AM05 gives C₂MoN₄RuTa₄ in Cm ((001)-plane biaxial strain: +1.5%) a V/N of 11.4 Å³ per atom.
PET-MAD-S 1.6 (machine-learned potential) gives S₂Sb₂Sn₂Te₃ in Cm ((100)-plane biaxial strain: -1.5%) a V/N of 31.2 Å³ per atom.
r2SCAN meta-GGA gives Cd₅Hg₃Se₆Te₂ in R3m (uniaxially strained by +0.75% along [1-100]) a strain energy E_s of 0.181 meV/atom and a uniaxial tensile stress (negative in compression) of 0.279 GPa.
r2SCAN+D3(BJ) gives As₂Se₅ in C2/m (at the lattice parameters of As₂Te₅) an electronic density of states near the Fermi level (within about 0.2 eV) of 0.309 states/eV per atom.
r2SCAN+D3(BJ)-ATM predicts that C₁₂H₈AgN₅O₃ in C2 has a V/N of 10.8 Å³ per atom. In the lab, it shows a volume of 11.46 Å³/atom (293 K, diffraction).
PBE0 gives c-BN a theoretical minimum vertical band gap of 11.29 eV. In experiments on BN (hexagonal (layered), P63/mmc), the smallest direct gap is 6.42 eV (film, 300 K, photocurrent excitation spectroscopy).
DFT (PBEsol) predicts that hexagonal Gd2O3 in P-3m1 (-1.6% biaxial strain in the (11-20) plane) (remark: doubtful) has a CBM effective mass of 3.21 m₀.
DFT (PBEsol) gives CdF₆Hf in P4/mmm (P4/mmm-type order, 33% pairs of dissimilar atoms) a total energy with respect to the Fm-3m-ordered phase of 231.6 meV/atom.
r2SCAN meta-GGA predicts that GeMg₂Pb₃Sn₂Te₈ in C2/m has an E_f of -0.46 eV per atom.
DFT (PBEsol) gives K2Se5 in C2/m (at 1 GPa) a CBM effective mass of 0.21 m₀.
v2-sregTM gives Ba2In7Sn in P-4m2 (-1% uniaxial strain along [110]) a theoretical E_gap of 0.00 eV.
r2SCAN meta-GGA gives Hf₂Ni₂Si₆VW in Cm a theoretical E_gap of 0.00 eV.
SevenNet-l3i5+D3(BJ) (machine-learned potential) gives C₁₆H₂₂Br₆F₂N₂Sn in P-1 a V/N of 12.0 Å³ per atom. Experimentally, it has a volume of 12.91 Å³/atom (296 K, diffraction).
HSEsol predicts that Hg₂Mg₃SSe₄ in R3m has a theoretical minimum vertical band gap of 0.927 eV.
TASK predicts that NaCdF3 in R3c (+2% uniaxial strain along [11-20]) has a median of the optical transition energies of 16.48 eV.
HSE06 hybrid DFT predicts that AlGeSb in P-3m1 has a theoretical E_gap of 0.00 eV.
HSE06 hybrid DFT predicts that F₆TlV in R-3 has a theoretical minimum vertical band gap of 2.882 eV.
r2SCAN+rVV10 predicts that Hf₃Rh₂Ru in P4/mmm has an electronic density of states near the Fermi level (within about 0.2 eV) of 0.691 states/eV per atom.
HSE12 predicts that UOsGa5 in P4/mmm has a magnetic moment per atom of 0.00 μB/atom.
r2SCAN+D3(BJ)-ATM+SOC gives C₁₂H₂₄N₂Te₂ in P-1 an E_f of -0.13 eV per atom.
DFT (PBEsol) gives O₆Sr₂TiZr in C2/m a Voigt–Reuss–Hill shear modulus of 65.05 GPa, a modulus of elasticity (Hill average) of 173.1 GPa, a Hill-averaged Poisson ratio of 0.330, a v_L (polycrystal) of 6.924 km/s and a transverse sound velocity v_t of the polycrystalline aggregate of 3.485 km/s.
DFT-LDA predicts that L12 TiPt3 in Pm-3m has an average v_F of 2.337 10⁵ m/s.
evGW0@r2SCAN predicts that CdHg₄Se₂Te₄Zn in C2 has a theoretical E_gap of 2.24 eV.
HSE06 hybrid DFT predicts that AlCoGaY in Cmc2₁ has a theoretical E_gap of 0.00 eV.